Li4CuNBrCl (space group Imm2); HSE; atomic volume 16.4 Å^3/atom
Mg₂GeO₄ (magnesium orthogermanate) (space group Imma, orthorhombic), at a pressure of 12 GPa; r2SCAN+SOC; atomic volume 9.6 Å^3/atom; vs experimental value: Mg2GeO4 (Fd-3m) at ambient pressure: volume 10.01 Å³/atom (diffraction)
TiW₂MoS₂Se₆ (space group Pmm2, orthorhombic); r2SCAN+D3(BJ); atomic volume 20.1 Å^3/atom
Mg2YSi2 (space group I4/mmm); MS1; atomic volume 20.2 Å^3/atom
Cu2Sn (space group Fd-3m); LDA; atomic volume 14.8 Å^3/atom
K₂ZrO₃ (potassium metazirconate) (space group Cmmm, orthorhombic); MACE-MPA-0 (machine-learned potential); atomic volume 16.6 Å^3/atom; vs experimental value: K2ZrO3 (Pnma): volume 18.20 Å³/atom (diffraction)
La₂YF₃Br₆ (space group C2/m, monoclinic); optPBE-vdW; atomic volume 31.5 Å^3/atom
ZnV₂O₆ (zinc metavanadate) (space group Amm2, orthorhombic), at a pressure of 8 GPa; LDA; atomic volume 12.9 Å^3/atom; vs experimental value: ZnV2O6 (C2) at ambient pressure: volume 11.07 Å³/atom (diffraction)
HfNbN₂ (space group Pmm2, orthorhombic); TM; atomic volume 11.3 Å^3/atom
LuTaSe4 (space group P2/c); HSE03; atomic volume 24.5 Å^3/atom
Cs₂WOCl₅ (space group I4mm, tetragonal); MACE-MPA-0 (machine-learned potential); atomic volume 32.8 Å^3/atom
HfRuFe₄ (space group F4̄3m, cubic); MACE-MPA-0 (machine-learned potential); atomic volume 13.5 Å^3/atom
CsRb5Au2Br4 (space group C2/m), -1.5% biaxial strain in the (001) plane; r²SCAN; atomic volume 42.4 Å^3/atom
SrCdO₂ (space group P3₁21, trigonal); r2SCAN+D4; atomic volume 17.8 Å^3/atom
MgYCu4 (space group F-43m); HISS; atomic volume 15.9 Å^3/atom
WS (tungsten monosulfide) (space group P6̄m2, hexagonal); LDA; atomic volume 13.8 Å^3/atom